Within r2SCAN meta-GGA, Cu3TaS2Te2 in Cmm2 (+1.5% uniaxial strain along [010]) is found to have a longest center-to-vertex distance in the S coordination polyhedron of 2.367 Å and a mean transverse strain ε<sub>trans</sub> of -0.254 %.
MoVSiGe in Pmm2 was studied in PET-OMAD-S (machine-learned potential), where its mean atomic volume equals 14.3 Å³ per atom.
chalcopyrite cadmium tin arsenide was studied in r2SCAN meta-GGA, where its bulk modulus B<sub>0</sub> equals 55 GPa.
GaIn<sub>5</sub>As<sub>6</sub> in P31m was studied in PET-OMat-S (machine-learned potential), where its Voigt–Reuss–Hill shear modulus equals 26.90 GPa, its E<sub>VRH</sub> equals 68.12 GPa, its highest zone-center phonon frequency of the computed cell equals 225.9 cm⁻¹, its alloy formation enthalpy from the P63mc parent compounds InAs and GaAs equals 5.031 meV/atom, its Poisson's ratio ν<sub>H</sub> in the Hill approximation equals 0.266 and its hardness (Vickers, empirical estimate) equals 4.061 GPa.
GaZn<sub>2</sub>Ag<sub>4</sub>Mg in P4/mmm was studied in optPBE-vdW, where its ΔH<sub>f</sub> equals -0.07 eV atom⁻¹.
Within HSE06 hybrid DFT, ordered TiSi<sub>0.5</sub>Ge<sub>0.5</sub> in Amm2 is found to have a calculated bandgap energy of 0.00 eV.
Within PET-OMAD-S (machine-learned potential), silicon diselenide in I-42d (remark: without LO-TO splitting) is found to have a maximum zone-center phonon frequency (no LO-TO splitting) of 441 cm⁻¹. In experiments on SiSe2 (bulk chain structure of edge-sharing tetrahedra, Ibam), the highest zone-centre phonon is 515 cm⁻¹ (Raman).
Within optB88-vdW, AlYCl<sub>6</sub> in C2 is found to have a ΔH<sub>f</sub> of -2.19 eV atom⁻¹.
Within r2SCAN+rVV10, Pb<sub>3</sub>Pt<sub>2</sub>Se<sub>2</sub>Te<sub>3</sub> in R3m is found to have a ΔH<sub>f</sub> of -0.34 eV atom⁻¹.
Cd<sub>4</sub>KSb<sub>3</sub> in P4/mmm was studied in DFT-LDA, where its mean atomic volume equals 28.3 Å³ per atom.
Within DFT (PBEsol), diiron silicide in P-3m1 is found to have a lattice parameter a of 3.883 Å, a c of 4.776 Å, a density ρ of 7.443 g/cc and an average nearest-neighbour interatomic distance of 2.358 Å. Experimentally, Fe2Si (P-3m1) has a = 4.052 Å (hexagonal). Experimentally, Fe2Si (phase not stated) has a density of 7 g/cm³.
Within HSE06 hybrid DFT, CdZn<sub>2</sub>CoMg<sub>2</sub> in C2/m (remark: without LO-TO splitting) is found to have a maximum zone-center phonon frequency (no LO-TO splitting) of 265 cm⁻¹.
double perovskite GaK<sub>2</sub>NaF<sub>6</sub> was studied in DFT (PBEsol), where its average electronic part of the relative permittivity equals 2.080, its orientationally averaged refractive index in the long-wavelength limit equals 1.442 and its birefringence (n<sub>e</sub> − n<sub>o</sub>) equals 0.000.
Mo<sub>2</sub>WNb in P4/mmm was studied in DFT (PBEsol), where its elastic constant C<sub>13</sub> equals 164.2 GPa, its elastic constant C<sub>33</sub> equals 475.5 GPa, its elastic constant C<sub>44</sub> equals 100.2 GPa, its Poisson's ratio ν<sub>H</sub> in the Hill approximation equals 0.306, its polycrystalline longitudinal elastic wave velocity v<sub>l</sub> equals 5.912 km s⁻¹ and its isotropic aggregate V<sub>S</sub> equals 3.127 km s⁻¹.
Within vdW-DF3-opt2, H<sub>4</sub>SnP<sub>2</sub>F<sub>2</sub> in C2/m (remark: doubtful: it includes the strain energy of another functional's geometry) is found to have a ΔH<sub>f</sub> of -0.65 eV atom⁻¹.
Within SevenNet-0+D3(BJ) (machine-learned potential), ordered Sc<sub>0.4</sub>Ga<sub>0.2</sub>Al<sub>0.4</sub>N in R3m is found to have a ΔH<sub>f</sub> of -1.40 eV atom⁻¹.